Calculated properties

## Pd5Ni intermetallic (P-62m, #189)
hybrid DFT (HSE06) results
theoretical electronic band gap: 0.00 eV

## copper gallium aluminum telluride CuGa4AlTe8 (P-42m, #111)
PBEsol+D3 results
theoretical electronic band gap: 0.21 eV

## C2H6Se6 (P21/c, #14)
rev-vdW-DF2 results
theoretical electronic band gap: 0.68 eV

## IrCo6Pt intermetallic (P-6m2, #187)
BEEF-vdW results
theoretical electronic band gap: 0.00 eV

## C7H8S (P21)
HSE12 results
theoretical electronic band gap: 5.10 eV

## β-GaS, sheared by +6.75% between the [11-20] and [1-100] axes
HSE06+D3 results
theoretical electronic band gap: 2.25 eV
measured: unstrained GaS (beta polytype, hexagonal, P63/mmc): band gap 2.53 eV (300 K, photomodulated reflectance)

## Sc2LiGa2 intermetallic (P4/mbm, #127)
HISS results
theoretical electronic band gap: 0.00 eV

## Sr4AuZn3 intermetallic (Pmm2, #25), (001) in-plane biaxial strain of -2%
AM05 results
theoretical electronic band gap: 0.00 eV

## NiCu6 intermetallic (C2/m, #12), +1.5% [010] uniaxial strain, lateral dimensions fixed
HSE12 results
theoretical electronic band gap: 0.00 eV

## barium strontium aluminum oxide BaSrAl4O8 (P-31m, #162)
DFT (PBEsol) results
theoretical electronic band gap: 4.40 eV

## C22H14N2O2S (C2/c, #15), (100) in-plane biaxial strain of +1.6%
PBE0-1/3 results
theoretical electronic band gap: 3.81 eV

## Np2Rh2Al intermetallic (P4/mbm, #127)
DFT (PBEsol) results
theoretical electronic band gap: 0.00 eV

## cobalt zirconium nitride CoZr4N5 (I4/m, #87), AFM stacking of FM (101) layers
HISS results
theoretical electronic band gap: 0.00 eV

## SnZn3S2Se2 (Cmm2, #35)
SOGGA11-X results
theoretical electronic band gap: 2.65 eV

## Pb4CaTe5 (R-3m)
DFT (LDA) results
theoretical electronic band gap: 0.85 eV

## RhPt6Ag3 intermetallic (P3m1, #156)
HSE12 results
theoretical electronic band gap: 0.00 eV

## Cs2U2O7 (C2/m), +1.5% biaxial strain in the (001) plane
hybrid DFT (HSE06) results
theoretical electronic band gap: 3.54 eV

## zirconium chromium nickel telluride ZrCrNi4Te6 (Pm, #6)
rev-vdW-DF2 results
theoretical electronic band gap: 0.00 eV

## Cd3Sn3S4Se2 (C2/m)
mBEEF results
theoretical electronic band gap: 0.32 eV

## thallium tungsten oxide Tl6WO12 (R-3, #148), at the lattice parameters of La6WO12
hybrid DFT (HSE06) results
theoretical electronic band gap: 1.28 eV

## wurtzite CdTe (P63mc, #186), (10-10) in-plane biaxial strain of -0.8%
DFT (PBEsol) results
theoretical electronic band gap: 0.72 eV
measured: CdTe (P63mc): band gap 1.47 eV (film, UV-Vis absorption)

## Rh5CuAl6 intermetallic (Cmmm, #65)
hybrid DFT (HSE06) results
theoretical electronic band gap: 0.00 eV

## NbCu2Al intermetallic (Fm-3m, #225)
hybrid DFT (HSE06) results
theoretical electronic band gap: 0.00 eV

## Co2Pt4AuNi intermetallic (P4mm, #99)
HSE12 results
theoretical electronic band gap: 0.00 eV